Calculated properties

Q: What does PET-OMAD-S (machine-learned potential) give for BeLiSb (space group P4/nmm)?
A: The incompressibility is 43 GPa.

Q: What does DFT-PBEsol give for zircon-type lutetium vanadate (under 9 GPa)?
A: The atomic volume is 12.0 Å3/atom.
In experiments on LuVO4 (I41/amd) at ambient pressure, the volume is 12.80 Å³/atom (298 K, diffraction).